Calculated properties

We ran HSE on In3AlSbP2As [Ima2] (+1% biaxial strain in the (001) plane) and found that its cell length a is 8.551 Å, its unit-cell parameter b is 8.602 Å, its c-axis lattice parameter is 11.89 Å, its theoretical density is 4.785 g/cc, its average nearest-neighbor distance is 2.552 Å and its shortest Al–X distance (X in the first shell) is 2.450 Å.
We ran r²SCAN+D3(BJ) on C<sub>3</sub>Se<sub>8</sub> [P-1, triclinic] (under 1 GPa) and found that its cell length a is 4.354 Å, its unit-cell parameter b is 9.599 Å, its c-axis lattice parameter is 12.17 Å, its theoretical density is 4.507 g/cc, its average nearest-neighbor distance is 1.903 Å and its shortest C–X distance (X in the first shell) is 1.353 Å.
Measurements on Fe2Ba2OSe2F2 (I4/mmm) find a = 4.195, c = 19.522 Å (293 K, X-ray diffraction). We ran r²SCAN on Fe<sub>2</sub>Ba<sub>2</sub>OSe<sub>2</sub>F<sub>2</sub> [I4/mmm, tetragonal] and found that its cell length a is 4.173 Å, its c-axis lattice parameter is 19.73 Å, its theoretical density is 5.781 g/cc and its average nearest-neighbor distance is 2.466 Å.
When Ga<sub>2</sub>Cu<sub>2</sub>ZrHf [P-6m2, hexagonal] (+1% [0001] uniaxial strain) is calculated with r²SCAN, the cell length a is 4.178 Å, the c-axis lattice parameter is 12.93 Å, the theoretical density is 9.108 g/cc, the average nearest-neighbor distance is 2.565 Å, the shortest Cu–X distance (X in the first shell) is 2.412 Å and the maximum distance from Cu to its first-shell neighbors is 2.417 Å.
Experimentally, unstrained Zn3Sb2 (orthorhombic) has a density of 6.33 g/cm³. When Zn<sub>3</sub>Sb<sub>2</sub> [C2/m, monoclinic] (-1.2% (010) biaxial strain) is calculated with r²SCAN, the cell length a is 16.31 Å, the unit-cell parameter b is 4.466 Å, the c-axis lattice parameter is 7.531 Å, the theoretical density is 5.862 g/cc, the average nearest-neighbor distance is 2.563 Å and the shortest Sb–X distance (X in the first shell) is 2.578 Å.
We ran r²SCAN on Au<sub>3</sub>AgPd<sub>2</sub>Cr<sub>2</sub> [Fmmm, orthorhombic] and found that its cell length a is 7.935 Å, its unit-cell parameter b is 8.074 Å, its c-axis lattice parameter is 8.075 Å, its theoretical density is 13.04 g/cc and its average nearest-neighbor distance is 2.830 Å.
Measurements on C8H20Cl4Se2Sn (P21/c) find a = 7.124, b = 11.536, c = 10.243 Å (single crystal, 120 K, single-crystal X-ray diffraction, on the paper's own axes). When C8H20Cl4Se2Sn [P21/c] is calculated with r²SCAN+D3(BJ), the cell length a is 7.030 Å, the unit-cell parameter b is 11.46 Å, the c-axis lattice parameter is 10.20 Å, the theoretical density is 2.177 g/cc, the average nearest-neighbor distance is 1.333 Å and the cell angle beta (conventional cell) is 97.24 deg.
Experimentally, Rb2TeCl6 (Fm-3m) has a = 10.25 Å (K2PtCl6 type (J1_1)) and a density of 3.16 g/cm³. When vacancy-ordered double perovskite Rb2TeCl6 [Fm-3m] is calculated with GGA-PBEsol, the cell length a is 10.20 Å, the theoretical density is 3.200 g/cc and the average nearest-neighbor distance is 2.776 Å.
When VZrHf<sub>2</sub>N<sub>4</sub> [Pmmm, orthorhombic] (under 3 GPa) is calculated with r²SCAN, the cell length a is 3.183 Å, the unit-cell parameter b is 4.470 Å, the c-axis lattice parameter is 6.268 Å, the theoretical density is 10.34 g/cc, the average nearest-neighbor distance is 2.210 Å and the shortest V–X distance (X in the first shell) is 2.200 Å.
We ran r²SCAN+D3(BJ) on TaSeS [R3m, rhombohedral] (ordered R3m structure with 30% unlike-atom pairs) and found that its cell length a is 3.383 Å, its c-axis lattice parameter is 75.09 Å, its theoretical density is 7.816 g/cc and its average nearest-neighbor distance is 2.530 Å.
We ran r²SCAN on WPd7 [I4/mmm] (at 6 GPa) and found that its cell length a is 3.897 Å, its c-axis lattice parameter is 15.35 Å, its theoretical density is 13.23 g/cc, its average nearest-neighbor distance is 2.703 Å, its shortest Pd–X distance (X in the first shell) is 2.685 Å and its maximum distance from Pd to its first-shell neighbors is 2.807 Å.
When HfZr4Se5Te5 [P3m1] (+1.5% uniaxial strain along [1-100]) is calculated with r²SCAN+rVV10, the cell length a is 3.928 Å, the c-axis lattice parameter is 32.39 Å, the theoretical density is 6.101 g/cc, the average nearest-neighbor distance is 2.774 Å, the shortest Te–X distance (X in the first shell) is 2.866 Å and the maximum distance from Te to its first-shell neighbors is 2.930 Å.
When Sb<sub>7</sub>O<sub>5</sub>F<sub>11</sub> [C2, monoclinic] (under 2.5 GPa) is calculated with GGA-PBEsol, the cell length a is 13.50 Å, the unit-cell parameter b is 5.301 Å, the c-axis lattice parameter is 8.888 Å, the theoretical density is 6.009 g/cc, the average nearest-neighbor distance is 2.095 Å and the shortest O–X distance (X in the first shell) is 2.045 Å.
We ran r²SCAN on Pb<sub>5</sub>S<sub>2</sub>Te<sub>3</sub> [R-3m, rhombohedral] and found that its cell length a is 4.463 Å, its c-axis lattice parameter is 54.53 Å, its theoretical density is 7.855 g/cc and its average nearest-neighbor distance is 3.114 Å.
We ran r²SCAN+D3(BJ) on MoWSSe<sub>2</sub>Te [P3m1, trigonal] (-2% (0001) biaxial strain) and found that its cell length a is 3.255 Å, its c-axis lattice parameter is 26.53 Å, its theoretical density is 8.152 g/cc, its average nearest-neighbor distance is 2.536 Å, its shortest Se–X distance (X in the first shell) is 2.517 Å and its maximum distance from Se to its first-shell neighbors is 2.522 Å.
We ran HSE on ZnMgS<sub>2</sub> [P3m1, trigonal] and found that its cell length a is 3.927 Å, its c-axis lattice parameter is 6.392 Å, its theoretical density is 2.992 g/cc and its average nearest-neighbor distance is 2.376 Å.
We ran r²SCAN+D3(BJ) on C<sub>2</sub>H<sub>6</sub>Br<sub>5</sub>SeTa [Cmc2<sub>1</sub>, orthorhombic] and found that its cell length a is 8.459 Å, its unit-cell parameter b is 12.28 Å, its c-axis lattice parameter is 11.45 Å, its theoretical density is 3.851 g/cc, its average nearest-neighbor distance is 1.699 Å and its shortest C–X distance (X in the first shell) is 1.085 Å.
When IrB [Cmcm] is calculated with r²SCAN, the cell length a is 3.990 Å, the unit-cell parameter b is 5.853 Å, the c-axis lattice parameter is 3.935 Å, the theoretical density is 14.68 g/cc, the average nearest-neighbor distance is 2.102 Å and the shortest B–X distance (X in the first shell) is 2.102 Å.
Measurements on C4H3N3 (Pc) find a = 5.723, b = 3.696, c = 10.244 Å (158 K, on the paper's own axes). We ran HSE06+D3 on C<sub>4</sub>H<sub>3</sub>N<sub>3</sub> [Pc, monoclinic] and found that its cell length a is 5.684 Å, its unit-cell parameter b is 3.808 Å, its c-axis lattice parameter is 10.15 Å, its theoretical density is 1.420 g/cc, its average nearest-neighbor distance is 1.137 Å and its cell angle beta (conventional cell) is 97.70 deg.
When Sr2ScAuO6 [Fm-3m] (at 3 GPa) is calculated with HSE, the cell length a is 7.974 Å, the theoretical density is 6.723 g/cc, the average nearest-neighbor distance is 2.133 Å, the shortest Sr–X distance (X in the first shell) is 2.819 Å, the maximum distance from Sr to its first-shell neighbors is 2.819 Å and the ΔV/V<sub>0</sub> is -1.789 %.
When GaIn<sub>7</sub>Se<sub>5</sub>S<sub>3</sub> [P3m1, trigonal] (under 1.5 GPa) is calculated with HSE06+D3, the cell length a is 3.890 Å, the c-axis lattice parameter is 32.63 Å, the theoretical density is 5.300 g/cc, the average nearest-neighbor distance is 2.557 Å, the shortest Se–X distance (X in the first shell) is 2.601 Å and the maximum distance from Se to its first-shell neighbors is 2.603 Å.
We ran r²SCAN on B<sub>4</sub>PAsSb<sub>2</sub> [Pmm2, orthorhombic] and found that its cell length a is 3.501 Å, its unit-cell parameter b is 3.504 Å, its c-axis lattice parameter is 9.970 Å, its theoretical density is 5.332 g/cc and its average nearest-neighbor distance is 2.124 Å.
We ran r²SCAN on MoPt3Cu2 [P4/mmm] (+1% biaxial strain in the (001) plane) and found that its cell length a is 2.796 Å, its c-axis lattice parameter is 10.85 Å, its theoretical density is 15.83 g/cc, its average nearest-neighbor distance is 2.659 Å, its shortest Cu–X distance (X in the first shell) is 2.616 Å and its maximum distance from Cu to its first-shell neighbors is 2.796 Å.
When FeMn<sub>5</sub>C<sub>2</sub> [Pmn2<sub>1</sub>, orthorhombic] (under 6 GPa) is calculated with r²SCAN, the cell length a is 6.537 Å, the unit-cell parameter b is 4.887 Å, the c-axis lattice parameter is 4.378 Å, the theoretical density is 8.419 g/cc, the average nearest-neighbor distance is 1.949 Å and the shortest C–X distance (X in the first shell) is 1.925 Å.
We ran r²SCAN on GaNiTi<sub>4</sub>N<sub>2</sub> [P-6m2, hexagonal] (-1% [1-100] uniaxial strain) and found that its cell length a is 2.953 Å, its c-axis lattice parameter is 12.97 Å, its theoretical density is 5.857 g/cc, its average nearest-neighbor distance is 2.219 Å, its shortest Ga–X distance (X in the first shell) is 2.764 Å and its maximum distance from Ga to its first-shell neighbors is 2.983 Å.
When Sn<sub>3</sub>Ag<sub>3</sub>Y<sub>3</sub>SrBa<sub>2</sub> [Imm2, orthorhombic] (-2% (100) biaxial strain) is calculated with r²SCAN, the cell length a is 5.606 Å, the unit-cell parameter b is 16.23 Å, the c-axis lattice parameter is 7.623 Å, the theoretical density is 6.264 g/cc, the average nearest-neighbor distance is 3.254 Å and the shortest Sr–X distance (X in the first shell) is 3.219 Å.
When RhPbF<sub>6</sub> [R-3m, rhombohedral] is calculated with r²SCAN, the cell length a is 7.248 Å, the c-axis lattice parameter is 7.018 Å, the theoretical density is 6.617 g/cc and the average nearest-neighbor distance is 2.013 Å.
We ran HSE06+D3 on LaFCl<sub>2</sub> [R3m, rhombohedral] and found that its cell length a is 4.160 Å, its c-axis lattice parameter is 19.62 Å, its theoretical density is 3.876 g/cc, its average nearest-neighbor distance is 2.692 Å, its shortest Cl–X distance (X in the first shell) is 2.982 Å and its maximum distance from Cl to its first-shell neighbors is 2.984 Å.
When YLaO<sub>3</sub> [R-3, rhombohedral] (under 9 GPa) is calculated with HSE, the cell length a is 5.894 Å, the c-axis lattice parameter is 14.84 Å, the theoretical density is 6.154 g/cc, the average nearest-neighbor distance is 2.229 Å, the shortest O–X distance (X in the first shell) is 2.206 Å and the maximum distance from O to its first-shell neighbors is 2.471 Å.
We ran r²SCAN on Al<sub>6</sub>Cu [C2/m, monoclinic] (under 5 GPa) and found that its cell length a is 4.767 Å, its unit-cell parameter b is 2.757 Å, its c-axis lattice parameter is 15.52 Å, its theoretical density is 3.693 g/cc, its average nearest-neighbor distance is 2.669 Å and its shortest Al–X distance (X in the first shell) is 2.556 Å.
When Au<sub>8</sub>TaSc [P4/m, tetragonal] is calculated with r²SCAN, the cell length a is 6.550 Å, the c-axis lattice parameter is 4.070 Å, the theoretical density is 17.13 g/cc and the average nearest-neighbor distance is 2.850 Å.
When HgPbS<sub>2</sub> [Amm2, orthorhombic] (under 4 GPa) is calculated with r²SCAN+rVV10, the cell length a is 4.157 Å, the unit-cell parameter b is 3.770 Å, the c-axis lattice parameter is 11.20 Å, the theoretical density is 8.932 g/cc, the average nearest-neighbor distance is 2.693 Å and the d<sub>avg</sub> (S site to first-shell neighbours) is 2.967 Å.